{"formula": "BeCu2BrCl3", "sg": "Cm", "case": "-2.4% biaxial strain in the (010) plane, other dimensions held", "xc": "HSE06", "nearest-neighbor distance averaged over all atoms [angstrom]": 2.128, "min. Be–1NN distance [angstrom]": 2.010, "distance from Be to its farthest first-shell neighbor [angstrom]": 2.189}
{"formula": "L12 Fe3Ga", "sg": "Pm-3m", "lab value": "Fe3Ga (Fm-3m): ordered moment = 1.7 μB (for Fe)", "xc": "r2SCAN+SOC", "density of states within about 0.2 eV of the Fermi energy [states/eV per atom]": 0.403, "largest on-site spin moment [μ_B]": 2.555, "maximum on-site orbital magnetic moment (absolute value) [μ_B]": 0.048}
{"formula": "CuGe2As3", "sg": "Cc", "xc": "MACE-MPA-0 (machine-learned potential)", "enthalpy of formation [eV per atom]": -0.03}
{"formula": "Y3GaN", "sg": "Pm-3m", "xc": "MACE-MPA-0 (machine-learned potential)", "isotropic shear modulus μ (Hill approximation) [GPa]": 62.32, "Young's modulus (Voigt–Reuss–Hill average) [GPa]": 151.7, "elastic stiffness c11 [GPa]": 169.9, "elastic stiffness c12 [GPa]": 49.09, "elastic stiffness c44 [GPa]": 63.65, "VRH Poisson's ratio": 0.217}
{"formula": "Sc2ZrIn", "sg": "P4/mmm", "case": "+2% biaxial strain in the (001) plane, other dimensions held", "xc": "r2SCAN", "nearest-neighbor distance averaged over all atoms [angstrom]": 3.158, "min. Sc–1NN distance [angstrom]": 3.136, "distance from Sc to its farthest first-shell neighbor [angstrom]": 3.410}
{"formula": "Y2BiSbSe6", "sg": "Pm", "xc": "r2SCAN", "m_h* (harmonic average over directions) [mₑ]": 0.738}
{"formula": "Pd2Si", "sg": "I4/mmm", "lab value": "Pd2Si (P-62m): volume = 13.94 Å³/atom (diffraction)", "xc": "PET-OMAD-S (machine-learned potential)", "average volume per atom [Å3/atom]": 13.8}
{"formula": "MgVAsO2F8", "sg": "Cm", "xc": "DD-RSH-CAM", "calculated smallest direct gap [eV]": 8.046}